First-principles data

When a neutral Cd-on-Zn antisite (site 1 of 4) in Cd3Zn5Te8 (Pmm2) (32-atom cell, from the pure elements) is calculated with PET-OMat-S (machine-learned potential), the formation energy is 0.06 eV.
When the strontium palladium gold arsenide SrPdAuAs2 (P4/nmm) is calculated with r²SCAN+rVV10, the formation energy is -0.73 eV per atom.
We ran DFT-HSE06 on the point defect V_Mo^0 in tantalum niobium molybdenum carbide TaNb6MoC4 (P3m1) (48-atom host supercell, chemical potentials taken from the elemental phases) (remark: doubtful: it includes the strain energy of another functional's geometry) and found that its formation energy is 4.54 eV.
We ran r²SCAN+SOC on the (11-20) facet of magnesium mercury zinc sulfide MgHgZn2S4 (R3m) (slab thickness = 3.9 Å) (remark: doubtful: it includes the strain energy of another functional's geometry) and found that its surface energy is 0.36 J/m².
We ran rMS-RPBEl on intermetallic Ca5Mg (P4/mmm) (remark: doubtful: it includes the strain energy of another functional's geometry) and found that its formation energy is -0.01 eV per atom.
We ran r²SCAN+D4 on Sr4OCl6 (P63mc) and found that its theoretical widest gap near the Fermi level is 5.386 eV and its theoretical gap between filled and empty levels is 5.386 eV.
We ran MACE-MPA-0 (machine-learned potential) on the barium copper phosphide BaCu2P4 (Fddd) and found that its volume is 21.3 Å³ per atom.
We ran PBEsol+SOC on a neutral U-on-Pd antisite in UPdSb$_{2}$ (P4/nmm) (32-atom supercell) and found that its density of states within about 0.4 eV of the Fermi level is 1.538 states/eV per atom, its net spin moment of the cell is 4.182 μB, its largest spin moment on one atom is 2.287 μB and its largest orbital moment on one atom, in size is 2.492 μB.
When the (110) facet of neptunium chloride NpCl4 (I41/amd) (slab thickness = 8.7 Å) is calculated with DFT-PBEsol (remark: doubtful), the density of states within about 0.2 eV of the Fermi level is 1.415 states/eV per atom and the spin polarisation near the Fermi level is 100 %.
When the indium aluminum carbide InAl2C (P63/mmc) is calculated with DFT-PBEsol, the lattice constant a is 3.126 Å, the lattice constant c is 13.88 Å, the density is 5.110 g/cm³, the mean distance to the nearest neighbour is 2.318 Å and the shortest distance between two atoms is 2.079 Å.
We ran DFT-HSE06 on the (100) surface of MoPd2 (Cmcm) (12.3 Å film) and found that its density of states within about 0.2 eV of the Fermi level is 0.585 states/eV per atom.
When the (110) surface of Mg4Ag5Zn (P4/mmm) (9.2 Å film) is calculated with DFT-HSE06, the work function is 4.11 eV.
When the (100) facet of manganese silicide Mn3Si (Pmmn) (slab thickness = 4.1 Å) is calculated with HISS, the theoretical band gap is 0.00 eV. Measurements on bulk Mn3Si (Fm-3m) find a band gap of 0 eV (metallic, no gap).
When USeTe (110) (Pnma) (slab thickness = 5.5 Å) is calculated with DFT (LDA) (remark: doubtful: it includes the strain energy of another functional's geometry), the surface energy is 0.76 J/m².
We ran DFT-r2SCAN on intermetallic Ti2Nb (001) (I4/mmm) (slab thickness = 13.1 Å) and found that its mean distance to the nearest neighbour is 2.802 Å, its distance between the film's outermost nuclei is 11.62 Å and its shortest distance between two atoms is 2.781 Å.
We ran GAM on Nb substituting for Hf in YHfIr2 (P4/mmm) (1 in 8) and found that its substitution energy is 1.31 eV.
We ran PBEsol+DMFT on intermetallic Y2FeAl4Ga2 (I4/mmm) and found that its largest lasting moment of a d shell in the paramagnet is 0.895 μB, its largest instantaneous moment of a d shell is 1.812 μB and its mass enhancement of the quasiparticles is 1.647.
When the (001) surface of SrPtIn (P213) (3.5 Å film) is calculated with r²SCAN+SOC, the density of states within about 0.2 eV of the Fermi level is 0.893 states/eV per atom.
We ran DFT (LDA) on Se substituting for Te in Ag3GaTe4 (I-42m) (1 in 16) and found that its density of states within about 0.4 eV of the Fermi level is 0.575 states/eV per atom.
We ran GAM on Cu7Si (Fm-3m) and found that its density of states within about 0.4 eV of the Fermi level is 0.251 states/eV per atom.
When intermetallic Pt4NiCu4 (001) (I4/mmm) (slab thickness = 3.7 Å) is calculated with EAM (force field), the surface energy is 2.46 J/m².
When AsS (C2/m) is calculated with rVV10, the bulk modulus is 24 GPa. As measured, AsS (P21/c) has a bulk modulus of 8.1 GPa (energy-dispersive X-ray diffraction).
We ran DFT-HSE06 on the platinum sulfide Pt2S3 (R-3m) and found that its density of states within about 0.4 eV of the Fermi level is 0.175 states/eV per atom.
We ran DFT-r2SCAN on a neutral Si vacancy in Ir7Si (Fm-3m) (32-atom cell) and found that its mean outward shift of the defect site's first shell of neighbours is 0.006 Å and its largest shift of a host atom is 0.006 Å.